Calculated properties

- platinum selenide PtSe (P4_2/mmc, #131): r2SCAN+D4 (remark: with spin-orbit coupling) energy above the lowest-energy combination of other phases 43 meV/atom
- dibarium trisilicate (Ba2Si3O8) (P2_1, #4): r2SCAN shear elastic modulus 35 GPa, elastic modulus 88 GPa
- NdCr19O48 (R3): r2SCAN+U volume 14.9 Å3/atom
- chalcopyrite BCuS2: DD-RSH-CAM with spin-orbit coupling theoretical DD-RSH-CAM minimum direct gap minus fundamental gap 0.00 eV
- magnesium copper phosphide MgCu4P2 (R-3m, #166): r2SCAN volume 13.6 Å3/atom
- HfW6O12 (R-3): HSE06 theoretical energy band gap 0.61 eV
- As2Cl5 (P-1, #2): rev-vdW-DF2 volume 30.5 Å3/atom
- thallium lead oxide Tl2Pb2O3 (C2/c, #15): r2SCAN calculated density 9.12 g/cm3, energy above the lowest-energy combination of other phases 24 meV/atom, cohesive energy 3.59 eV/atom
- As4CdGe2Zn (I-4, #82): HSE06, on the structure from r2SCAN optical dielectric constant ε∞ calculated with HSE06 12.54
- LiGa3Al6SnAs10 (R3m), temperature: 300: HSE06 c-axis κl at room temperature obtained by solving the BTE at the HSE06 level 2.62 W/(m K)
- Co5Ge5Li3Ti3V2 (Imm2, #44): HSE06 theoretical energy band gap 1.56 eV
- MgCoCr4O8 (F-43m), temperature: 300: r2SCAN+U Γ_4ph/Γ_total of heat-carrying phonons at room temperature (r2SCAN+U, BTE) 4.0 %, r2SCAN+U BTE phonon MFP at 50% thermal conductivity accumulation at room temperature 253.9 nm
- K5InS4 (Pbca): r2SCAN+rVV10 E_form -1.24 eV/atom
- magnesium zinc arsenide MgZn2As2 (P-3m1, #164), temperature: 300: Boltzmann equation in r2SCAN orientation-averaged phonon thermal conductivity at room temperature from r²SCAN Boltzmann transport calculations 2.53 W/(m K), worst-direction phonon thermal conductivity kph at room temperature (Boltzmann transport, r2SCAN) 1.84 W/(m K), max/min LTC anisotropy at room temperature (DFT-r2SCAN + BTE) 1.56, mean ratio of phonon line width to phonon frequency at room temperature (DFT-BTE, r2SCAN) 5.67 %, coherence fraction κC/(κP + κC) at room temperature from r2SCAN BTE calculations 11.11 %
- chromium titanium molybdenum nitride Cr4TiMoN6 (Pmmn, #59): r2SCAN volume 9.2 Å3/atom
- GeLuNi2SnV (P-4m2, #115): HSE06 E_form -0.46 eV/atom
- magnesium cadmium antimonide Mg4CdSb10 (I4_1, #80), temperature: 600, bands: hse06, carriers: holes, doping: 19: AMSET without the carriers' screening of phonons (r2SCAN's bands fitted to HSE06's, with spin-orbit coupling) S (AMSET, p = 10¹⁹ cm⁻³, T = 600 K) 440 μV K⁻¹
- tungsten sulfoselenide (WSeS) (Cm, #8): HSE06 theoretical energy band gap 1.54 eV; vs experiment: WSeS (P3m1): optical gap 1.84 eV (film, 1 layer, photoluminescence band centre)
- scandium gallium oxide ScGaO3 (P6_3cm, #185): HSE06 theoretical energy band gap 4.99 eV
- MgHf3B8 (P6/mmm): r2SCAN ρel-ph (T = 300 K, lowest-resistivity direction) 7.23 μΩ cm, resistivity anisotropy ρ_max/ρ_min 1.02, r2SCAN electron-phonon resistivity at 77 K in the Ziman approximation 0.51 μΩ cm, temperature coefficient of resistivity (TCR) due to electron-phonon scattering at room temperature, calculated with r2SCAN 0.534 % per K, Drude momentum relaxation time at room temperature calculated with r²SCAN 40.2 fs, plasma energy ħω_p (r2SCAN) 4.09 eV
- spinel cobalt rhodite: r2SCAN volume 11.0 Å3/atom
- rutile tantalum dioxide: r2SCAN+rVV10 net magnetization 0.00 μ_B/atom
- Hf3Ge2 (P4/mbm): r2SCAN volume 18.8 Å3/atom
- chromium titanium vanadium oxide Cr2TiV2O10 (P2_1/m, #11): r2SCAN+U theoretical minimum direct band gap 2.18 eV
- Cu4SnP10 (R3m), temperature: 300: r2SCAN c-axis lattice thermal conductivity at room temperature from the Boltzmann transport equation with r2SCAN 2.59 W/(m K)
- dysprosium disilicate (Dy2Si2O7) (P-1, #2): r2SCAN shear elastic modulus 56 GPa, elastic modulus 148 GPa
- DyTaB4 (P6/mmm), (11-24) surface: r2SCAN vacuum work function 3.57 eV
- Ru2B3 (P63/mmc), spin-orbit: if heavy: r2SCAN electron-phonon-coupling-weighted log-average phonon energy 36.7 meV, electron–phonon coupling constant times mean square phonon energy (r2SCAN, including any spin–orbit correction) 302 meV²
- Br2F2Rb2Sn (Pnma, #62): r2SCAN+rVV10 calculated density 4.10 g/cm3, energy above the lowest-energy combination of other phases 21 meV/atom, cohesive energy 3.58 eV/atom
- thallium indium telluride TlIn3Te5 (R32, #155): r2SCAN+rVV10 shear elastic modulus 12 GPa, elastic modulus 30 GPa
- IrO6Sr2Te (C2/m, #12): r2SCAN maximum local magnetic moment 0.24 Bohr magnetons, magnetisation μ0M 0.06 T, unsigned degree of spin polarisation at EF 10 %, FM stabilisation energy against the most favourable competing order 11 meV per magnetic atom
- FLaP2Si (Pca2_1, #29), temperature: 300: r2SCAN phonon thermal conductivity κph in the direction where it is highest, from the Boltzmann equation with r2SCAN at room temperature 4.70 W/(m K), average lattice thermal conductivity κL at room temperature without isotope scattering (Boltzmann transport equation, r2SCAN) 3.80 W/(m K), four-phonon scattering fraction for heat-carrying modes at room temperature from the Boltzmann transport equation with r2SCAN 5.1 %, mean free path above which phonons carry half of the heat at room temperature (Boltzmann transport, r²SCAN) 30.9 nm, lattice thermal conductivity along the a axis at room temperature from the Boltzmann transport equation with r2SCAN 3.65 W/(m K), κph(300 K) parallel to b from the Peierls–Boltzmann equation at the r²SCAN level 2.96 W/(m K)